1. tetragonal Cu₂Cr₂PAs [P4mm, no. 99]: DFT-PBEsol magnetization M 0.03 μB/atom
2. cubic MnCoNiGe [F4̄3m, no. 216]: DFT-PBEsol magnetization M 1.20 μB/atom [measured: MnCoNiGe (alloy, Fm-3m): saturation moment per atom 1.025 μB (5 K, magnetisation isotherm to 50 kOe)]
3. orthorhombic TiRuO₄ [Cmmm, no. 65]: DFT (LDA) magnetization M 0.14 μB/atom
4. tetragonal ScCuMn₂S₄ [P4/mmm, no. 123], external pressure of 8 GPa: DFT-PBEsol magnetization M 0.27 μB/atom
5. 1T-vanadium disulfide [P3̄m1, no. 164], keeping the VSe₂ lattice: PBE+D3(BJ) magnetization M 0.25 μB/atom
6. orthorhombic Bi₂TiFeO₆ [Amm2, no. 38], -4.5% (001) biaxial strain: DFT-PBE magnetization M 0.40 μB/atom
7. Cr4S3OBr4, sheet, +0.5% biaxial strain in its plane: DFT (LDA) magnetization M 1.00 μB/atom
8. monoclinic NaFeO₂ (sodium ferrite) [C2/m, no. 12], (001)-plane biaxial strain: +1.5%, cell clamped out of plane: DFT-PBE magnetization M 0.00 μB/atom [measured: unstrained NaFeO2 (R-3m): saturation moment per atom 1.25 μB (in a saturating field, pulsed-field magnetization to 25 T)]